Simulation summary

- B3 MgS: PBE volume 23.1 Å³/atom [observed: MgS (Fm-3m): volume 17.61 Å³/atom (diffraction)]